Computed values

| crystal | space group | system | method | remark | result | measured |
|---|---|---|---|---|---|---|
| Bi6Ag3PtNi2 | R-3 | -0.5% isotropic strain within the (0001) plane | r2SCAN | - | lowest ω_opt(Γ) (< 0 if imaginary) 54.70 cm^-1 | - |
| Zn7S3Te4 | Imm2 | [001]–[100] shear strain: +3% | HSE06 | - | lowest ω_opt(Γ) (< 0 if imaginary) 37.86 cm^-1 | - |
| CdI2-type vanadium diiodide | - | ε_[1-100] = +3%, uniaxial | GAM | - | maximum local spin moment 2.808 μ_B | - |
| Ca4Si2Se7S | Pm | +1.6% biaxial strain in the (100) plane | PBEsol0 | - | theoretical minimum direct band gap 4.020 eV | - |
| AuNiTe | F-43m | - | r2SCAN+rVV10 | - | V/N 18.8 Å3/atom | - |
| Hf2TiSe4Te2 | P3m1 | - | r2SCAN+D3(BJ) | - | V/N 26.0 Å3/atom | - |
| InAlPSb | R3m | +2.4% uniaxial strain along [1-100] | r2SCAN | - | strain-induced change in total energy 3.874 meV/atom; applied uniaxial stress (σ > 0 for tension) 1.922 GPa | - |
| hexagonal Ge2Bi2Te5 | - | - | r2SCAN+rVV10 | - | V/N 31.1 Å3/atom | - |
| hafnium diantimonide (HfSb2) | I4/mcm | - | PBEsol | - | formation enthalpy -0.47 eV per atom | - |
| GaAl5N5As | Cm | - | HSE06 | - | formation enthalpy -0.98 eV per atom | - |
| Zn2Pt | P-3m1 | with the lattice vectors of PtAu2 | HSE06 | - | lowest ω_opt(Γ) (< 0 if imaginary) 63.52 cm^-1 | - |
| ScGa2AlN4 | Cmmm | +2% biaxial strain in the (010) plane | PBEsol | - | lowest ω_opt(Γ) (< 0 if imaginary) 124.2 cm^-1 | - |
| GaV4CdC2 | P-6m2 | - | PET-OMAD-S (machine-learned potential) | without LO-TO splitting | top zone-centre optical mode 714 cm^-1 | - |
| ordered Ca2AuSb0.5P0.5 | P2/m | with the lattice vectors of Ca4Au2AsP | HISS | - | theoretical band gap E_g 0.00 eV | - |
| L12 Ru3Nb | - | ε_[001] = +2%, uniaxial | HSE06 | - | lowest ω_opt(Γ) (< 0 if imaginary) 126.0 cm^-1 | - |
| NiCoFe3 | Cmcm | - | PBEsol | - | Hill-averaged Poisson ratio 0.352; aggregate compressional wave velocity V_P 5.756 km/s; isotropic aggregate V_S 2.751 km/s; Θ_D (elastic) 415.2 K | - |
| ordered ZnS0.25Se0.25Te0.5 | Amm2 | - | PBEsol | - | V/N 24.2 Å3/atom | - |
| Pd2VNb | P4/mmm | - | HSE06 | - | theoretical band gap E_g 0.00 eV | - |
| ordered Mg0.25Zn0.75O | Cmmm | ε_[100] = -1.2%, uniaxial | PBEsol | - | strain-induced change in total energy 1.103 meV/atom; applied uniaxial stress (σ > 0 for tension) -2.584 GPa | - |
| PbSn4 | I4/m | - | PBEsol | doubtful | average DOS within approximately ±0.4 eV of the Fermi level 0.464 states/eV per atom | - |
| ordered Sc0.2In0.8N | I-4m2 | - | PBEsol | - | theoretical band gap E_g 0.22 eV | - |
| HFeO2 | P1 | - | HSE06 | - | maximum local spin moment 4.120 μ_B | HFeO2 (Pnma): ordered moment 4.45 μB (for Fe, at 15 K, by neutron diffraction, on a powder) |
| GaPt2Mn | Fm-3m | - | HSE06 | - | V/N 15.0 Å3/atom | - |
| pyrite-type MgSe2 | Pa-3 | - | r2SCAN | - | density 4.480 g cm⁻³; mean nearest-neighbour distance 2.493 Å; lattice parameter a 6.465 Å; average first-shell bond length around the Se site 2.378 Å | - |